Calculated properties

Within PBEsol, CaTiN2 (calcium titanium nitride) (space group No. 59) is found to have a volume of 13.1 Å³ per atom. Measurements on it find a volume of 13.41 Å³/atom (293 K, diffraction).

Within HSE06, the (100) surface of EuSnF7 (space group P21) (11.8 Å film) is found to have an electron affinity of 6.59 eV.